crystal  space group  system  theory  remark  result  observed
ordered Sn0.25Si0.75  P-4m2  biaxially strained by +1.5% in the (001) plane  optB88-vdW  -  volume 24.9 Å³/atom  -
CuAl5  P2/m  -  PBEsol  -  mean distance from the Cu site to its 12 nearest neighbours 2.751 Å  -
AuPd2In  P-3m1  -  AM05  -  formation energy -0.18 eV/atom  -
zinc blende gallium arsenide  F-43m  +2.4% uniaxial deformation along [110]  PET-OMAD-S (machine-learned potential)  -  lowest optical phonon at the zone centre (negative if imaginary) 248.1 cm⁻¹  -
BaCu2S2  I4/mmm  biaxially strained by -3% in the (001) plane  PBEsol  -  energy relative to the unstrained cell 16.89 meV/atom  -
Hf2CN  P4/mmm  -  PBEsol  -  resistivity from phonons at 300 K (in the basal plane) 12.01 μΩ cm; resistivity from phonons at 300 K (along c) 10.47 μΩ cm; electron-phonon coupling constant λ 0.426; electrons' mean free path at 300 K 10.37 nm  -
aluminum (Al)  Fm-3m  under an applied pressure of 20 GPa  PBE+D4  -  volume 13.5 Å³/atom  Al (Fm-3m) at ambient pressure: volume = 16.60 Å³/atom (diffraction)
LiGaSb  P63mc  same cell size and shape as LiGaGe  PBEsol  -  density of states within about 0.2 eV of the Fermi level 0.450 states/eV per atom; Drude plasma energy (mean over directions) 6.869 eV; Drude plasma energy (in the basal plane) 6.848 eV; Drude plasma energy (along c) 6.910 eV; resistivity times mean free path, ρλ (mean over directions) 9.641 10⁻¹⁶ Ω m²; resistivity times mean free path, ρλ (in the basal plane) 9.754 10⁻¹⁶ Ω m²  -
BaMg2Sb2  P-3m1  -  PBEsol  -  lattice constant a 4.762 Å; lattice constant c 8.058 Å; density 4.506 g/cm³; mean distance to the nearest neighbour 3.008 Å; shortest distance from Ba to its first shell of neighbours 3.480 Å; longest distance from Ba to its first shell of neighbours 3.480 Å  a = 4.768, c = 8.129 Å (polycrystal, powder X-ray diffraction), density = 4.47 g/cm³ (Al2CaSi2 type, X-ray density)
Sr3PbTe4  Pm-3m  -  WC  doubtful: it includes the strain energy of another functional's geometry  energy of mixing from SrTe and PbTe in the Fm-3m structure 12.77 meV/atom  -
zinc-blende CdSe  F-43m  -1% biaxial strain in the (001) plane  PBEsol  -  mean electron effective mass 0.05 m_e  CdSe (F-43m): electron mass = 0.119 m_e (film, doped, 10.5 nm, 4.2 K, cyclotron resonance)
Hf2AlNbN4  I-4m2  -  PBEsol  -  lowest optical phonon at the zone centre (negative if imaginary) 139.5 cm⁻¹; resistivity from phonons at 300 K (in the basal plane) 19.26 μΩ cm; resistivity from phonons at 300 K (along c) 79.40 μΩ cm; electron-phonon coupling constant λ 0.691; electrons' mean free path at 300 K 4.769 nm  -
cesium hexafluorobromate (CsBrF6)  R-3  -  PBEsol  -  shear modulus (Hill average) 6.06 GPa; Young's modulus (Hill average) 15.35 GPa; elastic constant C11 21.51 GPa; elastic constant C12 5.24 GPa; elastic constant C13 4.10 GPa  -
Ti2HfCN2  I4/mmm  -  PBE  -  calculated band gap 0.00 eV  -
LaLu3S4  Pm-3m  -  PBEsol  -  volume 20.4 Å³/atom  -
B2AsBi  P-4m2  -  PBE+D3(BJ)  -  calculated band gap 0.44 eV  -
2H-silicon  -  +1% uniaxial deformation along [11-20]  modified Tersoff (force field)  -  volume 20.2 Å³/atom  unstrained Si (Fd-3m): volume = 20.02 Å³/atom (298 K, diffraction)
cubic zinc telluride  -  under an applied pressure of 2 GPa  WC  -  calculated band gap 1.37 eV  ZnTe (F-43m) at ambient pressure: band gap = 2.39 eV (2 K)
AlCu  P3m1  -  LDA  -  volume 13.1 Å³/atom  AlCu (C2/m): volume = 14.03 Å³/atom (diffraction)
NbMo  Pm-3m  -  PBEsol  -  volume 16.3 Å³/atom  -
δ′-dititanium nitride  -  -  PBEsol  without LO-TO splitting  highest zone-center phonon frequency 653 cm-1  -
NaNCO  R3m  -  r²SCAN  -  mean electron effective mass 0.63 m_e  -
Sc4SN3  Pm-3m  -  rSCAN  -  density of states within about 0.4 eV of the Fermi level 0.143 states/eV per atom  -
white tin (tin)  -  +2.4% (001) biaxial strain, out-of-plane dimension fixed  PBEsol  -  resistivity times mean free path, ρλ (in the basal plane) 7.981 10⁻¹⁶ Ω m²; resistivity times mean free path, ρλ (along c) 9.351 10⁻¹⁶ Ω m²; mean in-plane stress, positive in tension 2.559 GPa  -